DFT results

- B$_{2}$K$_{3}$LuO$_{6}$ (space group Pnma, #62): r2SCAN meta-GGA V/N 14.1 Å3/atom
- InAlO3 (space group R3m): optB86b-vdW V/N 11.1 Å3/atom
- beta′-NbRu: r2SCAN meta-GGA V/N 15.8 Å3/atom [experiment: volume = 15.88 Å³/atom (diffraction)]
- AsH$_{3}$MnO$_{6}$ (space group P6$_{3}$, #173): r2SCAN meta-GGA V/N 8.9 Å3/atom